| Compound | Symmetry | System | Method | ΔEf [eV atom⁻¹] | measured |
|---|---|---|---|---|---|
| BiOsTcO6 | P312, trigonal | - | r²SCAN | -1.34 | - |
| La3Bi2Sb | P-3m1, trigonal | - | r²SCAN | -1.39 | - |
| CsCr2F6 | C2, monoclinic | - | PBE+U | -3.02 | - |
| Ba2O(O2) | P-6m2, hexagonal | - | r²SCAN | -2.20 | - |
| Th2Bi | I4/mmm, tetragonal | - | r2SCAN+rVV10 | -0.51 | - |
| FeCoAl2 | I4/mmm, tetragonal | - | r²SCAN | -0.37 | - |
| InSn2Br5 | I4/mcm, tetragonal | - | r2SCAN+rVV10 | -0.81 | - |
| MgTiRh6B | F-43m, cubic | NM calculation | r²SCAN | -0.56 | - |
| RbCu3I4 | P2 | - | r2SCAN+rVV10 | -0.54 | - |
| LaPdBi | P63mc, hexagonal | - | r²SCAN | -1.05 | - |
| KNaNi2O4 | Cmcm, orthorhombic | - | r2SCAN+U | -1.28 | - |
| Ba5N2F4 | P3m1 | - | HSE06 | -2.34 | - |
| PdTa2Se6 | C2/m | - | r2SCAN+rVV10 | -0.79 | - |
| K3NiOTe | P21 | - | r²SCAN | -1.13 | - |
| LuOF (lutetium oxyfluoride) | P21/m, monoclinic | - | HSE06 | -3.96 | - |
| CsMn2AsS | I4mm | - | r²SCAN | -0.97 | - |
| KNaBe2N2 | Aea2, orthorhombic | - | GGA-PBE | -0.54 | - |
| TlBiSn2S6 | Pmn21, orthorhombic | - | r2SCAN+rVV10 | -0.50 | - |
| Cr3O8 | C2/m, monoclinic | - | r2SCAN+rVV10 | -1.80 | - |
| Li2NiO2 | Immm | - | r2SCAN+rVV10 | -1.70 | - |
| LiLuP2Se6 | P-31c, trigonal | - | r2SCAN+rVV10 | -0.86 | - |
| SnReF8 | Cmmm, orthorhombic | - | r²SCAN | -2.38 | - |
| Li2MgSiO4 (lithium magnesium orthosilicate) | I-4, tetragonal | - | r²SCAN | -2.79 | - |
| Ho3Pd3GaGe2 | P-62m, hexagonal | - | GGA-PBE | -0.95 | - |
| B33 ZrNi | Cmcm, orthorhombic | - | r2SCAN+rVV10 | -0.45 | formation enthalpy = -97.1 kJ/mol (powder, calorimetry) |
| MnFeBeB | Pmn21 | - | r²SCAN | -0.23 | - |
| NbON (niobium oxynitride) | P4/nmm, tetragonal | - | r2SCAN+rVV10 | -1.82 | - |
| AcOBr (actinium oxybromide) | P4/nmm, tetragonal | - | vdW-DF3-opt2 | -3.15 | - |
| Be6B2O9 | P21 | - | r²SCAN | -2.82 | - |
| AgCuS4 | P2/m, monoclinic | - | r2SCAN+rVV10 | -0.13 | - |
| Mn3S4 | Cmmm | - | r²SCAN | -0.94 | - |
| scheelite-type lead tungstate | I41/a, tetragonal | - | GGA-PBE | -1.94 | formation enthalpy = -268.1 kcal/mol (stolzite) |